compound	symmetry	system	method	remark	computed E_gap [eV]	experimental value
alpha-Bi2Se3	-	+3% [1-100] uniaxial strain, lateral dimensions fixed	revM11	-	5.26	unstrained Bi2Se3 (R-3m): band gap = 0.3 eV (298 K)
La6IrO12	R-3, #148	(0001)-plane biaxial strain: +2%	HSE06	doubtful: the run may have ended in a false, metastable or unconverged electronic or spin state	0.55	-
AuSi4Sb2	C2/m, #12	-	optB88-vdW	-	0.00	-
MnRu2PdCo2	P4mm, #99	same cell size and shape as MnFe2PdCo2	HSE06	-	0.00	-
Ba3SiS4O	R3m	at 0.5 GPa	DD-PBE0	-	4.53	-
Bi2SO5	P1, #1	-	GGA-PBEsol	-	1.97	-
InPS	C2/m, #12	-	evGW0@r2SCAN	-	1.97	-
Ge3Si	C2/m	+1.5% uniaxial strain along [100]	HSE06@PBE	-	0.85	-
As2S2Se	Pnnm	-	GGA-PBEsol	doubtful: the gap is so narrow that the bands may be crossed or inverted	0.14	As2S2Se (amorphous): optical gap = 1.79 eV (298 K, photon energy where absorption coefficient is about 8 cm-1, optical transmission)
Cd2ZnWO6	P21/c, #14	+4.5% [001]/[010] shear strain	HSE06	-	3.94	-
TlCuGa2Te4	I-42m, #121	-	HSE06	-	0.00	-
Ca6SSe3Te2	C2/m, #12	-	HSE06	doubtful: two programs disagree under PBEsol	2.52	-
Ba2HgAs2	Cmc21, #36	(001)-plane biaxial strain: -0.8%	HSE06	-	0.64	-
In8NAs7	R3, #146	-	optPBE-vdW	-	0.00	-
La3Rh2ZnGa2	Cm, #8	-	HSE06	-	0.00	-
wurtzite-stannite Cu2CdGeS4	Pmn21, #31	+1.6% strain applied along the [001] axis	HSE06	-	1.74	unstrained Cu2CdGeS4 (orthorhombic wurtzite-like, Pmn21): band gap = 2.05 eV (quoted from earlier experiment)
MgPb5Se6	R32, #155	-	r²SCAN	-	1.16	-
Al2Si2P3Br3	-	nanosheet	HSE06	-	3.30	-
InGeTe3	P-31m, #162	-	r²SCAN	-	0.75	-
Sn7Ge4Si	P3m1, #156	-	GGA-PBEsol	-	0.00	-
Li4HF3	Pm-3m, #221	-	HSE06	-	8.63	-
IrCoAl2	P4/mmm, #123	(001)-plane biaxial strain: +2%	PBEsol+DMFT	-	0.00	-
B2 MnPd	-	-3% (111) biaxial strain, out-of-plane dimension fixed	GGA-PBEsol	not the ground state	0.00	unstrained MnPd (P4/mmm): band gap = 0 eV (metallic, no gap)
C10H12N2O8S2	P-1, #2	-	r2SCANh	-	4.86	-